First-principles data

crystal	symmetry	functional	bulk elastic modulus [GPa]	observed
HfPd₄In₃	#166	PET-OMAD-S (machine-learned potential)	135	-
Ti₂Nb₂WRu₃	#107	MACE-MPA-0 (machine-learned potential)	218	-
Mg₂Ga₂S₂Se₃	#164	LDA	47	-
Sr₂UZnO₆	#225	r2SCAN	130	-
SrNiBr₆	#148	PET-OMat-S (machine-learned potential)	21	-
Sc₃PBi₂	#164	SevenNet-0 (machine-learned potential)	71	-
Nb	-	PET-MAD-S 1.6 (machine-learned potential)	107	bulk modulus 170 GPa
NbRu₂Zn	#225	PBEsol	243	-
CrSn₁₂	#204	r2SCAN	48	-
Co₃Sn₂AgIn₂	#160	PET-OMat-S (machine-learned potential)	69	-
SrScPt2Ga2	P-3m1	r2SCAN	87	-
Ga₂IBr	#12	PET-MAD-S 1.6+D3(BJ) (machine-learned potential)	16	-
Ca₂ScPd₄Ge₃	#115	r2SCAN	96	-
Ni₃GeSe₄	#7	MACE-MPA-0 (machine-learned potential)	72	-
Mg2Sc2Au	I4/mmm	PET-OMat-S (machine-learned potential)	53	-
Y₄SeTe₂	#166	MACE-MPA-0 (machine-learned potential)	53	-